Mg3Pd2Au2 (I4/mmm, tetragonal)
functional: r²SCAN
total magnetic moment per atom: 0.0 μ_B/atom

CaAuGe (Pnma)
functional: r²SCAN
crystallographic density D_x: 8.15 g cm⁻³
formation energy with respect to competing phases: 35 meV/atom
crystal binding energy relative to isolated atoms: 3.88 eV/atom
total DOS at the Fermi energy: 0.43 per eV per atom

CaCN2 (R-3m, rhombohedral)
functional: r2SCAN+rVV10
formation enthalpy: -1.1 eV/atom
measured: formation enthalpy -85 kcal/mol (298 K)

GaO(OH) (Cmc2_1, orthorhombic)
functional: HSE
calculated VBM–CBM gap: 5.1 eV
measured: GaO(OH) (Pnma): band gap 5.27 eV (film)

MgO: MgO with 2 B, 1 C and 2 O added, and 2 Mg removed, structure b90fb1
functional: our DFT code (PBEsol)
E − E_initial: -11.89 eV

ScSBr (F-43m, cubic)
functional: GGA-PBEsol
crystallographic density D_x: 3.40 g cm⁻³

Y2O2BrCl (R3m)
functional: r²SCAN
crystallographic density D_x: 4.33 g cm⁻³
formation energy with respect to competing phases: 8 meV/atom
crystal binding energy relative to isolated atoms: 6.09 eV/atom

Nb-doped WS2 (10^20.46 cm⁻³) grown at 1100 °C with an anion share of 0.92
functional: VASP (PBEsol with hybrid band edges)
log₁₀ of the free-hole density n_h in cm⁻³: 20.46
supersaturation in energy terms: -0.0807 eV